triclinic Y₂BaSi₂O₇F₂ (space group P1̄) was studied in an estimate of Ce³⁺'s light (PBEsol ΔSCF and a learned potential's force constants), where its estimated Ce³⁺ Stokes shift equals 0.25 eV and its estimated FWHM of each of the two Ce³⁺ emission bands at 300 K equals 204 meV. Within r2SCAN+rVV10, LiRhGe4 (space group I4/mcm) is found to have a G-modulus of 72 GPa and an elastic modulus of 173 GPa. orthorhombic GaCdAg₂Se₄ (space group Pmn2₁) was studied in r2SCAN+rVV10, where its Wulff shape elongation equals 1.14, its flatness of the crystal's equilibrium form equals 1.46, its area fraction of the dominant facet family in the Wulff shape equals 30 %, its mean specific surface energy of the Wulff polyhedron equals 0.382 J/m^2, its ΔE_f (5 nm particle) equals -0.319 eV/atom and its equilibrium crystal shape (ECS) sphericity Ψ equals 0.90. orthorhombic ZnNiSc (space group Pnma) was studied in DFT-r2SCAN, where its enthalpy of formation equals -0.46 eV/atom. monoclinic potassium dititanate(001) (space group C2/m) was studied in DFT-r2SCAN, where its surface energy σ equals 0.37 J/m^2. In the lab, CrSb (P63/mmc) shows a band gap of 0 eV (a metal, no gap). Within DFT-r2SCAN, NiAs-type chromium antimonide is found to have a calculated electronic band gap of 0.00 eV. Within r2SCAN+rVV10, h-barium titanate is found to have a magnetic moment per atom of 0.00 Bohr magnetons per atom. A neutral vacant Fe site in tetragonal Ir₃Fe (space group I4/mmm) (in the iron-rich limit) was studied in DFT-r2SCAN, where its defect formation energy equals 2.20 eV.